[r2SCAN+rVV10] SnCoGe (space group #216): formation enthalpy = 0.0 eV per atom
[rMS-RPBEl] Ta3Si4 (space group #139): density of electronic states g(E) within roughly 0.4 eV on either side of the Fermi level = 0.427 states/eV per atom
[SOGGA] Co2ZrGe2 (space group #69): density of electronic states g(E) within roughly 0.4 eV on either side of the Fermi level = 0.697 states/eV per atom
[DFT (r2SCAN)] Cr2Rh3Zn (space group #123) (remark: without LO-TO splitting): top zone-centre optical mode = 266 1/cm
[rVV10] ordered BTe0.5Se0.5S (space group #2): me* = 1.23 m₀
[vdW-DF-cx] MoRu (space group #5), (100) face, 3.5 Å slab: density of electronic states g(E) within roughly 0.2 eV on either side of the Fermi level = 1.171 states/eV per atom
[DFT-PBEsol] Ti3Zn3N (space group #227), Mo(Ti), 1 in every 12 substituted: substitutional energy = 0.9 eV
[HSE06+D3] HfTeSe4 (space group #12): average volume per atom = 27 Å^3/atom
[HISS] nickel(II) molybdate (space group #63), (110) face, 14.1 Å slab: computed band-gap energy = 3.9 eV; vs experiment: bulk NiMoO4 (monoclinic alpha-NiMoO4, C2/m): band gap = 2.35 eV (powder, UV-Vis absorption)
[rev-vdW-DF2] Ti2Nb4N3 (space group #8), W(Nb) (site 3 of 3), 1 in every 12 substituted (remark: doubtful: it includes the strain energy of another functional's geometry): substitutional energy = 0.8 eV
[DFT (r2SCAN)] Zr4NbCN4 (space group #166), neutral B(i), 30-site supercell, all Δμ = 0 relative to the elemental phases: E_f = 4.3 eV
[hybrid DFT (HSE06)] AgHgF6 (space group #2): density of electronic states g(E) within roughly 0.4 eV on either side of the Fermi level = 0.141 states/eV per atom
[hybrid DFT (HSE06)] KNi2Te2 (space group #69) (remark: doubtful: it relaxed to a cell whose proportions differ from the given one's by over 8%): average volume per atom = 24 Å^3/atom
[DFT-PBEsol] Ga4N3As (space group #6), neutral Va(As) (site 1 of 2), 32-site supercell, all Δμ = 0 relative to the elemental phases: E_f = -0.3 eV
[hybrid DFT (HSE06)] Pt2NiCuAl6 (space group Cm), Zn substituting for Pt (next to 8 Al, 2 Cu and 1 Pt), 1 in 6: density of electronic states g(E) within roughly 0.4 eV on either side of the Fermi level = 0.165 states/eV per atom
[DFT-PBEsol] Mg5Cu, film, in (10-10) orientation,, approximately 9 Å in thickness, {11-20}-oriented in the parent hexagonal frame, indium in place of the outermost magnesium: density of electronic states g(E) within roughly 0.2 eV on either side of the Fermi level = 0.432 states/eV per atom